Formula  Space group  System  Functional  Remark  Result  experiment
Ti$_4$ZrScZn$_{12}$O$_7$N$_{11}$  Pm, #6  -  HSE06 hybrid DFT  -  calculated band gap 1.98 eV  -
La$_5$NSe$_4$(-121) slab  P-1, #2  -  r2SCAN meta-GGA  on (−121), N next to La, H to N  energy of NH3's fragments side by side in r2SCAN -1.36 eV  -
ZnPm$_{31}$N$_{31}$S  Cm, #8  -  HSEsol  4f moments left out  net moment 0.00 μB per atom  -
Ni$_{20}$Mo$_3$B$_6$(110) slab  Imm2, #44  no spin  r2SCAN meta-GGA  -  surface energy 2.25 J/m²  -
Sc$_2$Sr$_3$Si$_3$O$_{12}$  Ia-3d, #230  -  r2SCAN meta-GGA  -  shear modulus 79 GPa; Young's modulus 200 GPa  -
CaNi4B  P6/mmm  -  DFT (PBEsol)  -  energy of formation -0.32 eV per atom  -
barium metaniobate (BaNb$_2$O$_6$)  P-31m, #162  -  G0W0 from r²SCAN, before the exciton  -  calculated band gap by G0W0, before the exciton 5.37 eV  -
beta-bismuth oxide  -  pH: 7  a Pourbaix diagram (r²SCAN, with tabulated energies of ions and oxides)  -  driving force to decompose in water at pH 7 and 1.23 V 0.03 eV per atom; share of its atoms other than O and H that dissolve or leave as gas at pH 7 and 1.23 V 0.00 %; volume of the solids with oxygen that it turns into at pH 7 and 1.23 V, over its own 1.0  -
EuSnB$_2$O$_6$  R-3, #148  -  r2SCAN meta-GGA  -  energy of formation -2.59 eV per atom  -
LiVMoO6  Cm  -  HSE06 hybrid DFT  -  calculated least direct gap 4.21 eV  -
barium fluorochloride (BaClF)  Pnma, #62  -  r2SCAN meta-GGA  -  energy of formation -3.61 eV per atom  -
Al$_2$CuCo(011) slab  Cmme, #67  no spin  r2SCAN meta-GGA  -  work function 4.65 eV  -
Pt$_4$Hf$_3$ScGe$_4$  P-43m, #215  -  r2SCAN meta-GGA  -  volume 19.3 Å³ per atom  -
TeS  Cccm  -  r²SCAN+rVV10  -  density 5.03 g/cm³; cohesive energy 2.65 eV/atom; states at Fermi level 0.147 per eV per atom  -
Ni$_2$Y$_2$S  R-3m, #166  -  DFT (PBEsol)  -  shear modulus 42 GPa; Young's modulus 111 GPa  -
fluorite-type MgF2  Fm-3m  -  r2SCAN meta-GGA  -  density 3.50 g/cm³; energy above competing phases 162 meV/atom; cohesive energy 4.83 eV/atom  MgF2 (P42/mnm): density = 3.148 g/cm³ (theoretical density), cohesive energy = 4.91 eV per atom (heats of formation)
calcite-type gallium borate  R-3c, #167  -  r2SCAN meta-GGA  -  net moment 0.00 μB per atom  -
AlIn$_{19}$Sb$_4$As$_{16}$(001) slab  P1, #1  -  r2SCAN meta-GGA  -  surface energy 0.47 J/m²  -
FeTaSb$_7$B$_7$F$_{64}$(11-1) slab  Pm, #6  -  r²SCAN+rVV10  -  surface energy 0.18 J/m²  -
Bi$_3$Ti$_3$Cs  C2/m, #12  no spin  r²SCAN+rVV10  -  volume 27.7 Å³ per atom  -
Zr4PtC3  P63/mmc  -  r2SCAN meta-GGA  -  density 8.42 g/cm³; energy above competing phases 70 meV/atom; cohesive energy 7.39 eV/atom; states at Fermi level 0.32 per eV per atom  -
PtMo$_2$  P2$_1$/m, #11  no spin  r2SCAN meta-GGA  -  volume 15.4 Å³ per atom  -
Mo$_4$Ti$_3$Li$_3$Si$_4$N$_{16}$  P3m1, #156  -  r2SCAN meta-GGA  -  volume 10.0 Å³ per atom  -
HfMgAs$_2$  R-3m, #166  -  DFT (PBEsol)  -  volume 20.1 Å³ per atom  -
Co$_2$Mn$_3$As$_5$  R-3m, #166  -  r2SCAN meta-GGA  -  energy of formation -0.34 eV per atom  -
Au$_3$Cs$_2$Sb$_3$  C2, #5  -  r²SCAN+rVV10  -  bulk modulus 22 GPa  -
NaKCsBP$_2$  P4/nmm, #129  -  HSE06 with spin-orbit coupling  -  calculated band gap 2.63 eV  -
Zr$_2$CCl$_2$(0001) slab  P-3m1, #164  -  r2SCAN meta-GGA  -  work function 4.29 eV  -
Pt$_4$Na$_3$Ge$_4$  I-43m, #217  -  r2SCAN meta-GGA  -  volume 20.2 Å³ per atom  -
NaTi4Ta5C8Sb2  R-3m  -  r2SCAN meta-GGA  -  bulk modulus 176 GPa  -
NbTlK$_2$CsO$_3$F$_3$  I4mm, #107  -  r²SCAN+rVV10  -  energy of formation -2.66 eV per atom  -
zirconium tetrachloride (ZrCl$_4$)  P2$_1$2$_1$2, #18  -  r²SCAN+rVV10  -  shear modulus 8 GPa; Young's modulus 21 GPa  -